{"compound": "GeBi₄Te₇", "space_group": "No. 164", "system": "uniaxial [112̄0] strain of +2.4%", "method": "GFN1-xTB (tight binding)", "strain energy [meV atom⁻¹]": 1.832, "σ_uniaxial (tensile > 0) [GPa]": 0.853}
{"compound": "HSnPO₃", "system": "sheet, uniaxial strain εyy = +1.5%, y in-plane and ⊥ shortest lattice vector", "method": "r2SCAN", "electron affinity [eV]": 1.79}
{"compound": "ScGaAlN₃", "space_group": "No. 107", "method": "HSE06", "calculated bandgap [eV]": 1.96}
{"compound": "KLaZr2O6", "space_group": "I-42m", "system": "at 3 GPa", "method": "LDA", "volume change [%]": -1.627}
{"compound": "Ta2MoN3", "space_group": "P3", "method": "r2SCAN", "formation energy from the elements [eV atom⁻¹]": -1.03}
{"compound": "ScGa₂AlO₆", "space_group": "No. 148", "system": "ordered R3̄ structure with 100% unlike-atom pairs", "method": "PBE", "calculated bandgap [eV]": 3.64}
{"compound": "CoFe", "space_group": "No. 187", "method": "PBE", "remark": "doubtful", "volume [Å3/atom]": 10.3, "observed": "CoFe (Pm-3m): volume 11.66 Å³/atom (diffraction)"}
{"compound": "wurtzite GaAs", "space_group": "P63mc", "method": "r2SCAN", "reciprocal of the direction-averaged inverse hole effective mass [mₑ]": 0.138, "Voigt–Reuss–Hill shear modulus [GPa]": 46.63, "aggregate Young's modulus Y (VRH) [GPa]": 115.3, "C11 [GPa]": 140.4, "C12 [GPa]": 46.04, "observed": "GaAs (F-43m): hole mass 0.5 m_e (298 K), Young's modulus 116 GPa; GaAs (phase not stated): shear modulus 46.6 GPa (isotropic average)"}
{"compound": "CdI2-type magnesium iodide", "system": "+2.4% (0001) biaxial strain, out-of-plane dimension fixed", "method": "vdW-DF2", "remark": "without LO-TO splitting", "highest phonon wavenumber at q = 0 (without LO–TO splitting) [cm^-1]": 241}
{"compound": "GdGa₂AlO₆", "space_group": "No. 8", "method": "PBEsol", "density ρ [g/cm³]": 5.697, "average nearest-neighbour interatomic distance [Å]": 1.879, "unit-cell parameter a [Å]": 10.97, "length of lattice vector b [Å]": 3.359, "c-axis length [Å]": 6.966, "conventional unit-cell parameter β [degrees]": 107.6}
{"compound": "Be₂AsI", "space_group": "No. 156", "method": "PET-OMat-S+D3(BJ) (machine-learned potential)", "Voigt–Reuss–Hill shear modulus [GPa]": 19.15, "aggregate Young's modulus Y (VRH) [GPa]": 49.04, "C11 [GPa]": 120.4, "C12 [GPa]": 47.96, "C13 [GPa]": 12.48, "C33 [GPa]": 32.06}
{"compound": "Au₄NF", "space_group": "No. 215", "system": "P = 10 GPa", "method": "PBE+D3", "volume [Å3/atom]": 17.3}
{"compound": "WCrGe₂Si₂", "space_group": "No. 38", "system": "(100)-plane biaxial strain: +2%", "method": "r2SCAN", "volume [Å3/atom]": 14.0}
{"compound": "Fe3Ni2", "space_group": "P4/mmm", "system": "+1.2% biaxial strain in the (001) plane", "method": "PET-OMat-S (machine-learned potential)", "volume [Å3/atom]": 11.4}
{"compound": "1T-SnSe2", "space_group": "P-3m1", "method": "HSE06@PBE", "calculated smallest valence-to-conduction band gap at the same k-point [eV]": 1.810, "observed": "smallest direct gap 1.62 eV (optical measurement)"}
{"compound": "CaTiCo₁₀", "space_group": "No. 191", "method": "r2SCAN", "remark": "doubtful", "DOS within ~0.4 eV of EF [states/eV per atom]": 0.989, "spin polarization near EF [%]": -70.32, "maximum spin magnetic moment on a single atom [Bohr magnetons]": 1.842}
{"compound": "vanadium nitride", "space_group": "No. 225", "method": "LAK", "formation energy from the elements [eV atom⁻¹]": -1.08, "observed": "formation enthalpy -217.2 kJ/mol (298 K)"}
{"compound": "wurtzite SiGe", "space_group": "P63mc", "system": "+1.2% uniaxial strain along [11-20]", "method": "PET-OMAD-S (machine-learned potential)", "volume [Å3/atom]": 21.3}
{"compound": "Rb₂MnV₂O₈", "space_group": "No. 100", "method": "PBE+U", "volume [Å3/atom]": 18.0}
{"compound": "AuCu₅I₆", "space_group": "No. 156", "method": "MACE-MPA-0 (machine-learned potential)", "lowest Γ-point phonon frequency excluding acoustic modes (imaginary reported as negative) [cm^-1]": 14.51}
{"compound": "Sn₃S₂", "space_group": "No. 11", "method": "PBE", "average nearest-neighbor distance at the 5-coordinate S site [Å]": 2.861}
{"compound": "Sc2GaAlO6", "space_group": "P-6m2", "system": "-2.4% biaxial strain in the (0001) plane", "method": "PBEsol", "lattice strain perpendicular to the (0001) planes [%]": 2.300}
{"compound": "YSc2In2N5", "space_group": "Imm2", "system": "-2% biaxial strain in the (001) plane", "method": "LDA", "calculated bandgap [eV]": 0.74}
{"compound": "CoAu₂Ag", "space_group": "No. 139", "method": "PBE", "formation energy from the elements [eV atom⁻¹]": 0.21}
{"compound": "Mg2ZnO3", "space_group": "P-3m1", "system": "-0.8% uniaxial strain along [0001]", "method": "r2SCAN", "volume [Å3/atom]": 9.4}
{"compound": "LuInTa2O8", "space_group": "P2", "method": "rSCAN", "CBM effective mass [mₑ]": 1.92}
{"compound": "MnCoNi₆", "space_group": "No. 123", "method": "PBEsol", "DOS within ~0.2 eV of EF [states/eV per atom]": 1.192, "spin polarization near EF [%]": -58.99, "maximum spin magnetic moment on a single atom [Bohr magnetons]": 3.248}
{"compound": "ordered Cd₀.₅Zn₀.₅Te", "space_group": "No. 115", "system": "(001)-plane biaxial strain: -1%", "method": "SevenNet-0 (machine-learned potential)", "volume [Å3/atom]": 32.6}
{"compound": "SnSi₂Ge₃", "space_group": "No. 119", "system": "(001)-plane biaxial strain: +3%", "method": "GFN1-xTB (tight binding)", "strain energy [meV atom⁻¹]": 12.64, "average in-plane normal stress (+ tensile, − compressive) [GPa]": 2.678}
{"compound": "Cd4SeTe3", "space_group": "Pmm2", "system": "-4.5% biaxial strain in the (100) plane, other dimensions held", "method": "WC", "reciprocal of the direction-averaged inverse hole effective mass [mₑ]": 0.155}
{"compound": "aluminum tantalate", "space_group": "No. 36", "method": "MACE-MPA-0 (machine-learned potential)", "formation energy from the elements [eV atom⁻¹]": -2.88}
{"compound": "CoRhNi2Cu2", "space_group": "Pmm2", "method": "PBEsol", "net spin moment [μ_B/atom]": 0.60}